Li(100) on top of RuO₂(110) was studied in r²SCAN+rVV10, where its work of separation equals 3.43 J/m², its shortest distance across equals 1.80 Å and its contact potential equals -2.45 eV.
Within HSE06 with r²SCAN's spin-orbit shift, a vertical SnSe₂/PtS₂ heterostructure of monolayers is found to have a calculated lower sheet's gap of 2.62 eV and a calculated upper sheet's gap of 1.45 eV.
Within DFT-r2SCAN, Hf₅O₂ (C2/c, #15) is found to have a bulk modulus of 168 GPa.
the junction between In₀.₁₂₅Al₀.₁₈₇₅Ga₀.₆₈₇₅Sb and InAs, pseudomorphic on InAs(001) was studied in HSE06 + spin-orbit coupling, where its electron barrier from the first layer into the second equals -1.01 eV, its hole barrier from the first layer into the second equals 0.574 eV, its calculated first layer's gap equals 0.732 eV and its calculated second layer's gap equals 0.300 eV.
MoTe2 on WTe2 was studied in r²SCAN+rVV10, where its binding energy equals 17.1 meV/Å², its spacing equals 3.90 Å and its interface dipole equals 0.0470 eV.
AuLa on amorphous ZrO2 was studied in r²SCAN with HSE06 band edges (remark: a learned potential made the glass; doubtful), where its hole barrier equals 4.28 eV.
MgAu(100) on top of InGaZnO₄(112̄0) was studied in r²SCAN+rVV10, where its shortest distance across equals 1.97 Å and its interface dipole equals -0.479 eV.
Sn(110) on top of Po(100) was studied in r²SCAN+rVV10, where its work of separation equals 0.822 J/m², its shortest distance across equals 3.05 Å and its contact potential equals -0.0755 eV.
Within HSE06 + spin-orbit coupling, the junction between Ga₀.₇₅In₀.₂₅As and In₀.₂₅Al₀.₁₂₅Ga₀.₆₂₅As, pseudomorphic on In₀.₁₂₅Al₀.₈₇₅As(001) is found to have an electron barrier from the first layer into the second of 0.134 eV, a hole barrier from the first layer into the second of 0.0666 eV, a calculated first layer's gap of 0.908 eV and a calculated second layer's gap of 1.11 eV.
amorphous SiO2/HfO2 with an oxide layer of 75% Zr and 25% Sn was studied in DFT-r2SCAN (remark: a learned potential made the glass), where its threshold shift equals -0.150 V, its added thickness equals 2.70 Å and its energy per cation from its crystalline oxide equals 0.458 eV.
the junction between Ge₀.₉₃₇₅Si₀.₀₆₂₅ and Ge₀.₁₈₇₅Si₀.₈₁₂₅, pseudomorphic on Si(001) was studied in HSE06 + spin-orbit coupling, where its electron barrier from the first layer into the second equals -0.304 eV, its hole barrier from the first layer into the second equals 0.786 eV, its calculated first layer's gap equals 0.498 eV and its calculated second layer's gap equals 0.980 eV.
P-6m2 TaN(10-10) on I41/amd HfSiO4(110) was studied in r²SCAN+rVV10 (remark: this method failed a lab check: work of separation), where its work of separation equals 0.980 J/m².
Er(101̄0) on top of ZnAl₂O₄(100) was studied in r²SCAN+rVV10 (remark: this method failed a lab check: work of separation), where its work of separation equals 3.95 J/m².
Within r²SCAN with HSE06 band edges, a Ni₃Si contact to Ge(111) is found to have an electron barrier of 0.644 eV and a hole barrier of 0.00876 eV.
a SrWO₄(101)/rhombohedral InSe(0001) stack was studied in r²SCAN+rVV10 with HSE06 band edges, where its valence offset (film less substrate) equals -1.18 eV and its conduction offset (film less substrate) equals 3.64 eV.
Nd₂O₃(0001) on top of GaAs(111)B was studied in r²SCAN+rVV10, where its work of separation equals 1.10 J/m², its shortest distance across equals 1.81 Å and its interface dipole equals -0.948 eV.
NbAs(103) on top of Mg(101̄0) was studied in r²SCAN+rVV10, where its work of separation equals 1.57 J/m², its shortest distance across equals 2.49 Å and its contact potential equals 1.26 eV.
Hf(0001) on top of Cu₂CdSiTe₄(103) was studied in r²SCAN+rVV10 (remark: this method failed a lab check: work of separation), where its work of separation equals 2.52 J/m².
P63/mmc WB2(0001) on R-3m MgCN2(01-12) was studied in r²SCAN+rVV10, where its shortest distance across equals 2.00 Å and its interface dipole equals 1.64 eV.
Within r²SCAN+rVV10, rhombohedral Ga₂O₃(011̄2) on top of Ba₂ZnBi₂(010) is found to have a work of separation of 1.18 J/m², a shortest distance across of 2.58 Å and an interface dipole of 1.44 eV.
Within r²SCAN+rVV10, Au(110) on top of Nb₂B₃(010), fit 3 is found to have a work of separation of 3.57 J/m², a shortest distance across of 2.47 Å and a contact potential of 0.833 eV.
Within r²SCAN+rVV10 with HSE06 band edges, Pnma GeS(001) on Pbca HfO2(010) is found to have a valence offset (film less substrate) of 3.27 eV and a conduction offset (film less substrate) of -1.05 eV.
Fm-3m ErSb(100) on P42/mnm SnO2(100) was studied in r²SCAN+rVV10, where its shortest distance across equals 2.15 Å and its interface dipole equals -1.73 eV.
Within DFT-r2SCAN, Ruddlesden-Popper dibarium stannate (I4/mmm, #139) is found to have a volume of 16 Å³ per atom. Measurements on it find a volume of 16.17 Å³/atom (diffraction).